{"formula": "dicobalt silicide", "sg": "Pnma", "xc": "r²SCAN", "volume [Å³/atom]": 10, "observed": "volume 10.89 Å³/atom (diffraction)"}
{"formula": "A15 IrCr3", "xc": "GGA-PBE", "remark": "in its own antiferromagnetic order", "magnetic moment [μB/atom]": 0.0}
{"formula": "Al3Pt2", "sg": "P-3m1", "xc": "BEEF-vdW", "volume [Å³/atom]": 16}
{"formula": "Cs2Hg3I8", "sg": "Cm", "xc": "RPBE", "remark": "it relaxed far from the starting structure", "lattice constant a [Å]": 8.076, "lattice constant b [Å]": 23.973, "lattice constant c [Å]": 9.045, "cell angle β [degrees]": 110.69}
{"formula": "monoclinic MnCuO2", "xc": "PBEsol, Reuss's bound, as under hydrostatic pressure", "bulk modulus [GPa]": 102, "observed": "bulk modulus 116 GPa (monoclinic distorted delafossite, powder, synchrotron XRD in diamond anvil cell)"}
{"formula": "nickel thiophosphate", "sg": "C2/m", "case": "cell and ions relaxed in r2SCAN+rVV10", "xc": "G0W0@r2SCAN", "computed least direct gap [eV]": 2.37, "observed": "band gap 1.6 eV (monoclinic, approximate)"}
{"formula": "lanthanum vanadate", "sg": "P2_1/c", "xc": "rev-vdW-DF2", "remark": "without LO-TO splitting", "highest zone-center phonon [cm-1]": 875, "observed": "highest zone-centre phonon 881 cm⁻¹ (monazite, infrared)"}
{"formula": "Magnéli phase V5O9", "sg": "P-1", "xc": "PBE+U", "volume [Å³/atom]": 10, "observed": "volume 9.99 Å³/atom (diffraction)"}
{"formula": "europium(II) oxide", "sg": "Fm-3m", "xc": "r2SCAN0", "computed least direct gap [eV]": 1.32, "observed": "optical gap 1.11 eV (rock-salt, 300 K)"}
{"formula": "barium manganese arsenide", "sg": "I4/mmm", "xc": "r2SCAN+rVV10", "formation energy [eV/atom]": -1.0}
{"formula": "PtHg", "sg": "P4/mmm", "xc": "optB86b-vdW", "longitudinal speed of sound [km/s]": 3.36, "transverse speed of sound [km/s]": 1.40, "Debye temperature [K]": 180, "observed": "PtHg (phase not stated): Debye temperature 206 K (from two-phase Hg63Pt37 sample, Mössbauer recoil-free fraction)"}
{"formula": "C15 Al2Ca", "xc": "MACE-MPA-0 (a learned potential that was trained on PBE), at its own relaxed structure and not DFT's", "volume [Å³/atom]": 21, "observed": "volume 21.49 Å³/atom (diffraction)"}